Computed values

| compound | space group | case | functional | remark | real part of the refractive index | optical birefringence | observed |
|---|---|---|---|---|---|---|---|
| delafossite copper aluminum dioxide | R-3m | - | PBE+D3 | of the electrons alone, at long wavelengths | 2.38 | 0.343 | - |
| calcium indium niobium oxide (Ca2InNbO6) | P21/c | - | r2SCAN+D3 | of the electrons alone, at long wavelengths | 2.09 | 0.0280 | - |
| rock salt sodium fluoride | - | r²SCAN-relaxed geometry | HSE06 | on the structure from r²SCAN, of the electrons alone, at long wavelengths | 1.33 | 0.000 | refractive index 1.325 (NaCl structure, at 589 nm, 298 K) |
| 2H-molybdenum(IV) selenide | - | - | PBEsol | of the electrons alone, at long wavelengths | 3.66 | 1.29 | refractive index 4.22, size of the birefringence 1.44 (layered, uniaxial, at 1550 nm, optically negative, spectroscopic ellipsometry) |
| trirutile nickel tantalate | - | at the r2SCAN+rVV10 geometry | HSE06 | on the structure from r²SCAN+rVV10, of the electrons alone, at long wavelengths | 2.19 | 0.103 | - |
| zinc blende silver monoiodide | - | - | r2SCANh | of the electrons alone, at long wavelengths | 2.09 | 0.000 | refractive index 2.22 (sphalerite, at 589 nm); AgI (iodyrite, P63mc): size of the birefringence 0.01 (single crystal, at 589 nm) |
| sodium bromate (NaBrO3) | P213 | - | revPBE+D3 | of the electrons alone, at long wavelengths | 1.65 | 0.000 | refractive index 1.617 (single crystal, at 589 nm, 298 K) |
| Cs2W3O9(TeO3) | P63 | - | HSE06 | of the electrons alone, at long wavelengths | 1.94 | 0.146 | - |
| barium chromate(V) (Ba3Cr2O8) | R-3m | - | PBEsol+U | of the electrons alone, at long wavelengths, on the crystal relaxed again in that, with a U of 2.8 eV on Cr | 2.29 | 0.0975 | - |
| BaHo2ZnO5 | Pnma | - | PBE0 | of the electrons alone, at long wavelengths | 1.99 | 0.0163 | - |
| silver molybdenum oxide (Ag6Mo10O33) | P-1 | - | PBE+U | it relaxed far from the starting structure; of the electrons alone, at long wavelengths | 2.20 | 0.316 | - |
| X2-yttrium oxyorthosilicate | C2/c | - | B3LYP | of the electrons alone, at long wavelengths | 1.77 | 0.0203 | refractive index 1.8 (at 420 nm, at emission peak wavelength) |
| LiMgPO4 | Pnma | - | r2SCANh | of the electrons alone, at long wavelengths | 1.59 | 0.0175 | - |
| α-germanium(II) selenide | - | - | PBE0 | of the electrons alone, at long wavelengths | 3.35 | 0.344 | refractive index 4.25 (at 589 nm) |
| double perovskite Ca2AlNbO6 | - | - | HSE06 | of the electrons alone, at long wavelengths | 2.00 | 0.0128 | - |
| diamond cubic Si | Fd-3m | - | PBE0 | of the electrons alone, at long wavelengths | 3.31 | 0.000 | refractive index 3.42 (mid-infrared) |
| cubic perovskite potassium metatantalate | - | r²SCAN-relaxed geometry | r2SCAN with independent particles and HSE06's gap, at long wavelengths | - | 2.11 | 0.000 | refractive index 2.24 (cubic, single crystal, at 623 nm) |
| antiferroelectric orthorhombic lead hafnium oxide | - | - | r²SCAN | of the electrons alone, at long wavelengths | 2.35 | 0.0423 | - |
| scheelite-type sodium metaperiodate | - | - | PBE0 | of the electrons alone, at long wavelengths | 1.65 | 0.0364 | refractive index 1.705 (powder, at 589 nm, in the basal plane, grain immersion in white light) |
| B1 potassium fluoride | - | r²SCAN-relaxed geometry | r2SCAN with independent particles and G0W0's gap, at long wavelengths | - | 1.35 | 0.000 | refractive index 1.3629 (rock-salt, at 589 nm) |
| trimagnesium diborate (Mg3(BO3)2) | Pnnm | - | HSEsol | of the electrons alone, at long wavelengths | 1.65 | 0.0195 | refractive index 1.652 (single crystal, at 589 nm, least principal value) |
| zinc blende aluminium antimonide | - | - | LDA | of the electrons alone, at long wavelengths | 3.42 | 0.000 | refractive index 3.4 (zincblende, at 785 nm) |
| fergusonite samarium orthoniobate | - | - | LDA | of the electrons alone, at long wavelengths | 2.23 | 0.134 | - |
| monoammonium arsenate (NH6AsO4) | I-42d | - | PBE+D3 | of the electrons alone, at long wavelengths | 1.61 | 0.102 | refractive index 1.58 (single crystal, at 550 nm, in the basal plane) |